Formula; Symmetry; System; Method; Remark; Result; expt.
monoclinic HfSnS4; C2/m, No. 12; +3% biaxial strain in the (100) plane; r2SCAN+D3(BJ); -; "strain-induced change in total energy 18.91 meV/atom; average in-plane stress (σxx + σyy)/2 (tensile > 0) 4.300 GPa"; -
LaNiSb; P63/mmc; -; HSE; -; calculated band gap Eg 0.00 eV; -
orthorhombic ScNiAl2; Cmcm, No. 63; +2.4% uniaxial strain along [100]; N12; -; D(E) averaged from about 0.2 eV below to about 0.2 eV above EF 0.491 states/eV per atom; -
trigonal CsScZnF6; P312, No. 149; -; GGA-PBEsol; -; enthalpy of formation -3.18 eV per atom; -
Ga4P3Bi; I-42m; -; r²SCAN; -; "G_Hill 47.10 GPa; E_VRH 116.0 GPa; c11 117.0 GPa; c12 49.73 GPa; c13 49.69 GPa"; -
tetragonal ZrMnPt2; P4/mmm, No. 123; on the lattice of ZrMnRh2; r²SCAN; -; net spin moment 0.00 μ_B/atom; -
tetragonal BaRh2B2; I4/mmm, No. 139; -; r²SCAN; -; volume 17.5 Å3/atom; volume 17.24 Å³/atom (diffraction)
orthorhombic TaCu2; Immm, No. 71; -; AM05; doubtful: it includes the strain energy of another functional's geometry; enthalpy of formation 0.14 eV per atom; -
hexagonal CuZnAs; P63mc, No. 186; -3% biaxial strain in the (11-20) plane; GGA-PBEsol; -; volume 16.9 Å3/atom; -
orthorhombic Pb3MgS4; Cmmm, No. 65; -; LDA; doubtful: the gap is so narrow that the bands may be inverted; harmonic average of the effective mass of holes over crystal directions 0.104 mₑ; -
orthorhombic CdSnSSe; Pmm2, No. 25; at 8 GPa; HSE; -; calculated band gap Eg 0.00 eV; -
tetragonal Sr2Ir2GeSi; P4mm, No. 99; -; TPSS; -; D(E) averaged from about 0.2 eV below to about 0.2 eV above EF 0.529 states/eV per atom; -
trigonal RbLiTiF6; P312, No. 149; -; PET-MAD-S 1.6 (machine-learned potential); -; volume 15.8 Å3/atom; -
trigonal Hf5SSe9; P3m1, No. 156; -; optB88-vdW; -; calculated minimum direct energy gap 1.283 eV; -
tetragonal Fe3Co2; I4/mmm, No. 139; -; MN15-L; -; net spin moment 2.44 μ_B/atom; -
tetragonal Sr2CuPd3P4; P-4m2, No. 115; +3% biaxial strain in the (001) plane; PET-OMat-S (machine-learned potential); -; volume 18.7 Å3/atom; -